Calculated properties

- BaAu2F12 (P-4m2): rev-vdW-DF2 E_f -1.6 eV atom⁻¹
- Ga1 Mg1 Zn1 (C2/m): r2SCAN+SOC (remark: doubtful: it includes the strain energy of another functional's geometry) E_f -0.1 eV atom⁻¹
- CsMgI3 (P63/mmc): LDA (remark: doubtful: it includes the strain energy of another functional's geometry) E_f -1.6 eV atom⁻¹
- Pu2Rh2In (P4/mbm): r2SCAN E_f -0.7 eV atom⁻¹
- γ-CsPbI3 (Pnma): AM05 (remark: doubtful: it includes the strain energy of another functional's geometry) E_f -1.1 eV atom⁻¹ [lab value: formation enthalpy = -538.9 kJ/mol (solution calorimetry in DMSO)]
- Be4 Cd3 S2 Te6 Zn1 (Fmm2): HSE06 E_f -0.5 eV atom⁻¹
- Al2 O9 Sr3 Ti1 (P-3m1): MS2 (remark: doubtful: it includes the strain energy of another functional's geometry) E_f -3.0 eV atom⁻¹
- Pd1 Ti5 (P4/mmm): r2SCAN E_f -0.2 eV atom⁻¹
- In1 Pd2 Sb1 (P21/c): HSE06 (remark: doubtful: it includes the strain energy of another functional's geometry) E_f -0.7 eV atom⁻¹
- As1 Sn1 (R3m), nanosheet, 1 layer thick: HSE06+D3(BJ) (remark: doubtful: it includes the strain energy of another functional's geometry) E_f 0.1 eV atom⁻¹
- Ge2 Sb2 Se1 Te4 (Cm): HSE06 (remark: doubtful: it includes the strain energy of another functional's geometry) E_f -0.1 eV atom⁻¹
- N3 Nb1 Ti1 Zr1 (C2/c): r2SCAN E_f -1.7 eV atom⁻¹
- W2TlInO2Br8 (P-1): rev-vdW-DF2 (remark: doubtful: it relaxed to a cell whose proportions differ from the given one's by over 8%) E_f -1.1 eV atom⁻¹
- Ca2TeCl2 (P-3m1): SCAN (remark: doubtful: it includes the strain energy of another functional's geometry) E_f -2.4 eV atom⁻¹
- Hf3 S8 Zr1 (R-3m): PET-OMAD-S+D3(BJ) (machine-learned potential) E_f -1.7 eV atom⁻¹
- In2NbVO8 (I-4): r2SCAN E_f -2.4 eV atom⁻¹